{"formula": "MoNd₂O₆", "sg": "I4₁/acd", "case": "for T = 300 K", "xc": "DFT (r2SCAN)", "median phonon mean free path for heat conduction [nm]": 7.4, "κ-weighted median phonon speed [km s⁻¹]": 2.6, "median relaxation time of heat-carrying phonons [ps]": 3.6}
{"formula": "Ba₂F₄O₃W", "sg": "Cc", "xc": "DFT (r2SCAN)", "upper-bound estimate of the polarization reversal barrier Eb [meV/atom]": 78.7, "potential-well depth of the polar phase (upper limit) [meV/atom]": 64.9, "upper limit of the intrinsic coercive field [MV/cm]": 56.2, "total-energy difference E(nonpolar reference) − E(polar) [meV/atom]": 64.9}
{"formula": "MnZrF6", "sg": "C2/m", "xc": "r2SCAN+U+rVV10", "remark": "has imaginary modes; without LO-TO splitting", "top zone-centre optical mode [cm^-1]": 600}
{"formula": "Br₈Ca₃Na₂", "sg": "C2/m", "case": "for T = 300 K", "xc": "r2SCAN+rVV10", "lattice thermal conductivity κL [W/(m·K)]": 0.68, "isotopically pure κph [W/(m·K)]": 0.68, "lattice thermal conductivity of a polycrystal with 100 nm grains [W/(m·K)]": 0.59, "lattice thermal diffusivity αL [mm²/s]": 0.53, "isochoric heat capacity per unit volume [MJ/(m³ K)]": 1.28, "anharmonic linewidth/frequency (heat-capacity-weighted, %)": 5.0}
{"formula": "Ca5(PO4)3Br", "sg": "P63/m", "xc": "DFT (r2SCAN)", "static dielectric constant κ": 10}
{"formula": "Li₂Mo₂O₁₀U", "sg": "P-1", "xc": "DFT (r2SCAN)", "E_above_hull [meV/atom]": 0.0, "E_coh per atom [eV atom⁻¹]": 5.73, "mass density [g/cm3]": 4.40, "heat of formation with spin-orbit effects included [eV atom⁻¹]": -2.525, "observed": "formation enthalpy -2.388 eV/atom (powder, 298 K, HF solution calorimetry)"}
{"formula": "NiRh₄Zn₅", "sg": "P4/mmm", "xc": "DFT (r2SCAN)", "relative increase in electrical resistivity with temperature at 300 K [% per K]": 0.36, "electrical resistivity at 77 K [μΩ cm]": 0.99, "ρ_wire (8 nm, 300 K, best of three axes) [μΩ cm]": 15, "current-weighted carrier mean free path ℓ (300 K) [nm]": 18, "Drude momentum relaxation time at 300 K [fs]": 24, "κe (Wiedemann–Franz, 300 K) [W/(m·K)]": 130}
{"formula": "MnO₈P₂", "sg": "C2/c", "case": "for T = 600 K", "xc": "r2SCAN+U", "cubic anharmonic force as a percentage of the harmonic force at classical thermal displacements": 19, "percentage contribution of four-phonon processes to the scattering of heat-carrying phonons": 24, "percentage of κ_lat carried by phonon coherences": 16}
{"formula": "LaO₄ScSr", "sg": "Cmc2₁", "xc": "DFT (r2SCAN)", "Kurtz–Perry effective second-harmonic generation coefficient dKP [pm/V]": 0.93, "maximum SHG coefficient d for parallel pump and harmonic polarizations [pm/V]": 1.54, "Miller's delta [pm/V]": 0.028}
{"formula": "ordered NiGe₀.₅Si₀.₅", "sg": "P2₁/m", "xc": "DFT (r2SCAN)", "phonon cut-off frequency ν_max [cm^-1]": 398, "average phonon frequency [cm^-1]": 222, "Debye temperature from the mean phonon frequency [K]": 427, "maximum phonon gap width Δω_max [cm^-1]": 11, "ZPVE [meV/atom]": 41.4, "constant-volume specific heat capacity at 298 K [J/(g K)]": 0.412}
{"formula": "KErW2O8", "sg": "C2/c", "case": "at 300 K", "xc": "DFT (r2SCAN)", "grain-interior phonon thermal conductivity parallel to a at 100 nm grain size [W/(m·K)]": 2.0, "lattice thermal conductivity κL of an individual 100 nm crystallite along the b axis [W/(m·K)]": 1.5, "c-axis κph within one 100 nm crystallite [W/(m·K)]": 2.7}
{"formula": "praseodymium pentaphosphide (PrP₅)", "sg": "P2₁/m", "xc": "DFT (r2SCAN)", "average frequency weighted by the Pr partial VDOS [cm^-1]": 110, "average frequency weighted by the P partial VDOS [cm^-1]": 295}
{"formula": "F₇LaSn", "sg": "P2₁/c", "case": "for T = 300 K", "xc": "DFT (r2SCAN)", "lattice contribution to the thermal conductivity parallel to a [W/(m·K)]": 1.6, "lattice contribution to the b-axis thermal conductivity [W/(m·K)]": 1.8, "c-axis lattice thermal conductivity [W/(m·K)]": 1.8}
{"formula": "indium(II) sulfide (InS)", "sg": "P-6m2", "xc": "r2SCAN+rVV10 and r2SCAN", "maximum thickness-shear electromechanical coupling coefficient k² [%]": 0.0, "maximum e31,f [C/m2]": 0.02, "(e31,f²/ε)_max [GPa]": 0}
{"formula": "ordered Hg₀.₅Cd₀.₂₅Zn₀.₂₅S", "sg": "I-42m", "case": "for T = 300 K", "xc": "DFT (r2SCAN)", "grain-interior phonon thermal conductivity parallel to a at 100 nm grain size [W/(m·K)]": 1.2, "lattice thermal conductivity κL of an individual 100 nm crystallite along the b axis [W/(m·K)]": 1.2, "c-axis κph within one 100 nm crystallite [W/(m·K)]": 0.58}
{"formula": "As₃Cd₂I", "sg": "C2/c", "xc": "r2SCAN+rVV10", "u_rms(Cd) along a at 298 K [angstrom]": 0.131, "b-axis RMS displacement of Cd at 298 K [angstrom]": 0.132, "rms vibrational amplitude of cadmium in the c direction at 298 K [angstrom]": 0.140, "u_rms(As) along a at 298 K [angstrom]": 0.106, "b-axis RMS displacement of As at 298 K [angstrom]": 0.101, "rms vibrational amplitude of arsenic in the c direction at 298 K [angstrom]": 0.099}
{"formula": "Mn₅O₁₂Ti", "sg": "C2/m", "xc": "r2SCAN+U+rVV10", "remark": "without LO-TO splitting", "top zone-centre optical mode [cm^-1]": 654}
{"formula": "AlCo₂SbTa₂", "sg": "I-42d", "xc": "HSE06+SOC", "intrinsic a-axis conductivity per unit relaxation time (σa/τ) at T = 600 K [×10¹⁸ per Ω m s]": 2.7e-05, "intrinsic a-axis conductivity per unit relaxation time (σa/τ) at T = 900 K [×10¹⁸ per Ω m s]": 0.0039, "intrinsic electrical conductivity in the c direction divided by the relaxation time at 600 K [×10¹⁸ per Ω m s]": 1.8e-05, "intrinsic electrical conductivity in the c direction divided by the relaxation time at 900 K [×10¹⁸ per Ω m s]": 0.0028}
{"formula": "O₁₂Y₄Zr₃", "sg": "P-1", "xc": "DFT (r2SCAN)", "Zr–O nearest-neighbor distance [angstrom]": 2.06, "Y–O nearest-neighbor distance [angstrom]": 2.21}
{"formula": "Rh2(SO4)3", "sg": "R-3", "xc": "DFT (r2SCAN)", "F_vib including zero-point energy at 50 K [meV/atom]": 97, "F_vib including zero-point energy at 100 K [meV/atom]": 96, "F_vib including zero-point energy at 200 K [meV/atom]": 89, "F_vib including zero-point energy at 298 K [meV/atom]": 76, "F_vib including zero-point energy at 600 K [meV/atom]": 6, "F_vib including zero-point energy at 1000 K [meV/atom]": -137}
{"formula": "4H-SnSe2", "sg": "P63mc", "case": "at 600 K", "xc": "r2SCAN+rVV10", "grain-interior phonon thermal conductivity parallel to a at 100 nm grain size [W/(m·K)]": 3.8, "lattice thermal conductivity κL of an individual 100 nm crystallite along the b axis [W/(m·K)]": 3.8, "c-axis κph within one 100 nm crystallite [W/(m·K)]": 0.42}
{"formula": "Cl₅KSn₂", "sg": "I4/mcm", "case": "n-type carriers", "xc": "HSE06+SOC", "S (900 K, doping 1e+18 cm⁻³) [μV K⁻¹]": -691, "S (900 K, doping 1e+19 cm⁻³) [μV K⁻¹]": -493, "S (900 K, doping 1e+20 cm⁻³) [μV K⁻¹]": -301, "S (900 K, doping 1e+21 cm⁻³) [μV K⁻¹]": -143}
{"formula": "rhombohedral chromic bromide", "xc": "r2SCAN+U+rVV10", "mean atomic volume [Å3/atom]": 27, "observed": "volume 25.74 Å³/atom (diffraction)"}
{"formula": "InAlSeS2", "sg": "Cmc21", "case": "at 600 K", "xc": "r2SCAN+rVV10", "cubic anharmonic force as a percentage of the harmonic force at classical thermal displacements": 25, "percentage contribution of four-phonon processes to the scattering of heat-carrying phonons": 12, "percentage of κ_lat carried by phonon coherences": 6}
{"formula": "BaSrAl4O8", "sg": "Imm2", "xc": "DFT (r2SCAN)", "Kurtz–Perry effective second-harmonic generation coefficient dKP [pm/V]": 0.52, "maximum SHG coefficient d for parallel pump and harmonic polarizations [pm/V]": 0.70, "Miller's delta [pm/V]": 0.079}
{"formula": "O₁₄P₂Pb₃WZn₃", "sg": "P321", "xc": "DFT (r2SCAN)", "electronic part of the relative permittivity (εel)": 4.02, "ionic dielectric constant": 17.7, "RI": 2.01, "n_max − n_min": 0.039, "normal-incidence reflectance below the band gap": 0.112, "αe [Å³ per formula unit]": 37.9}
{"formula": "BaMgTe2O7", "sg": "Ama2", "case": "at 600 K", "xc": "DFT (r2SCAN)", "median group velocity vg of the heat carriers in the direction of maximum thermal conductivity [km s⁻¹]": 2.3, "median relaxation time of heat-carrying phonons along the highest-κ direction [ps]": 2.8}
{"formula": "monoclinic cobalt monogermanide", "xc": "DFT (r2SCAN)", "electron–phonon mass-enhancement parameter λ": 0.28, "Σλ_ν/λ for the three lowest phonon branches (ν = 1–3) [%]": 27, "superconducting Tc [K]": 0.00, "anisotropic superconducting transition temperature [K]": 0.00, "phonon-enhanced Sommerfeld coefficient [mJ/(K² mol of formula units)]": 2.8, "total density of states at EF (spin up + spin down) [per eV per atom]": 0.47}
{"formula": "BiS₂Sc₄", "sg": "Cmcm", "xc": "DFT (r2SCAN)", "single-axis rms displacement u_rms (Sc, 298 K) [angstrom]": 0.095, "single-axis rms displacement u_rms (Bi, 298 K) [angstrom]": 0.086, "single-axis rms displacement u_rms (S, 298 K) [angstrom]": 0.079}
{"formula": "V₄Zn₅", "sg": "I4/mmm", "xc": "DFT (r2SCAN)", "average on-site force constant of V [N/m]": 152, "average on-site force constant of Zn [N/m]": 100}
{"formula": "HoLiO₂", "sg": "P2₁/c", "xc": "DFT (r2SCAN)", "u_rms(O) along a at 298 K [angstrom]": 0.081, "b-axis RMS displacement of O at 298 K [angstrom]": 0.078, "rms vibrational amplitude of oxygen in the c direction at 298 K [angstrom]": 0.087}
{"formula": "Se3S2", "sg": "Cc", "xc": "r2SCAN and r2SCAN+rVV10", "remark": "signs depend on the cell's orientation", "linear EO (Pockels) coefficient r33 [pm/V]": 0.97, "linear EO (Pockels) coefficient r23 [pm/V]": -0.68, "linear EO (Pockels) coefficient r42 [pm/V]": -0.54, "linear EO (Pockels) coefficient r51 [pm/V]": -0.02}